First-principles data

NbLi$_{2}$F$_{6}$ in P$\bar{3}$1m was studied in DFT-r2SCAN, where its unit cell dimension a equals 4.913 Å, its c-axis length equals 4.602 Å, its density equals 3.812 g/cm³, its average distance from each atom to its closest neighbor equals 1.992 Å and its separation of the closest pair of atoms equals 1.990 Å. In experiments on it, a = 4.963, c = 4.617 Å (diffraction).

SnTiS$_{4}$ in P222$_{1}$ was studied in DFT-PBEsol, where its unit cell dimension a equals 5.520 Å, its length of lattice vector b equals 10.04 Å and its c-axis length equals 5.493 Å.

Within DFT-r2SCAN, Mg2Sc3Pd4 in P-3m1 is found to have a unit cell dimension a of 4.575 Å, a c-axis length of 8.803 Å, a density of 6.340 g/cm³, an average distance from each atom to its closest neighbor of 2.725 Å and a separation of the closest pair of atoms of 2.700 Å.

A palladium-for-cobalt substitution (Pd$_{Co}$) (site 4 of 7) in Cu$_{4}$NiCo$_{7}$ in P3m1 (14.3% Pd substitution) was studied in DFT-r2SCAN, where its unit cell dimension a equals 2.524 Å, its c-axis length equals 24.75 Å, its ⟨d⟩ from the doped site to its 12 NNs equals 2.594 Å and its lattice volume change on a per-atom basis equals 4.349 %.

Within DFT-PBEsol, a (100) film of RbMgAgTe2 (about 9 Å thick) is found to have a unit cell dimension a of 4.482 Å, a length of lattice vector b of 15.31 Å, an average distance from each atom to its closest neighbor of 2.917 Å and a thickness t measured between outermost atomic centres of 10.08 Å.

Within DFT-r2SCAN, Zn$_{5}$CdTe$_{6}$ in R3 is found to have a unit cell dimension a of 7.559 Å and a c-axis length of 21.54 Å.

Within DFT-r2SCAN, a zinc-for-bismuth substitution (Zn$_{Bi}$) in rhombohedral FeBiO$_{3}$ (site fraction 1/6) is found to have a unit cell dimension a of 5.483 Å, a c-axis length of 13.75 Å, a ⟨d⟩ from the doped site to its 6 NNs of 2.211 Å and a lattice volume change on a per-atom basis of -4.204 %.

Ca substituting for La in LaPd2Sb2 in Cmme (1 in 6) was studied in DFT-r2SCAN, where its unit cell dimension a equals 6.595 Å, its length of lattice vector b equals 6.606 Å, its c-axis length equals 10.53 Å, its ⟨d⟩ from the doped site to its 18 NNs equals 3.587 Å and its lattice volume change on a per-atom basis equals -0.165 %.